When SmHgIn6 in P4/mmm is calculated with r2SCAN, the cell volume per atom is 25.5 Å^3/atom.
When Cu(IO3)3 in R-3 is calculated with r2SCAN+rVV10 (remark: the magnetic order is undecided), the maximum local moment m_max is 1.02 Bohr magnetons, the net magnetization is 0.13 T and the lowest energy among non-FM spin configurations, referenced to FM is 0.1 meV per magnetic atom.
We ran HSE06 on BaFe2O4 (barium monoferrite) in P6_322 and found that its calculated direct gap Eg^dir is 4.82 eV.
When HfTaFe4 in P6_3mc is calculated with r2SCAN, the cell volume per atom is 14.0 Å^3/atom.
When CrOBr (chromium oxybromide) in Pmmn is calculated with r2SCAN+U+rVV10, the cell volume per atom is 17.4 Å^3/atom. Experiment gives CrOBr (Pmmn) a volume of 17.40 Å³/atom (diffraction).
We ran r2SCAN+rVV10 on UNTe in P4/nmm and found that its net spin moment is 0.34 μB per atom.
When LiCaF3 in Cmcm is calculated with r2SCAN, the formation energy is -3.75 eV/atom.
When YCo4Ga in P-6m2 is calculated with r2SCAN, the maximum local moment m_max is 1.81 Bohr magnetons, the net magnetization is 0.77 T, the absolute value of the spin polarization at EF is 49 % and the lowest energy among non-FM spin configurations, referenced to FM is 58.2 meV per magnetic atom. As measured, YCo4Ga (alloy, P6/mmm) has a saturation moment per atom of 0.7167 μB (4 K, magnetisation to 9 T). As measured, YCo4Ga (alloy, P6/mmm) has an ordered moment of 0.7 μB (for Co, 2 K, powder neutron diffraction).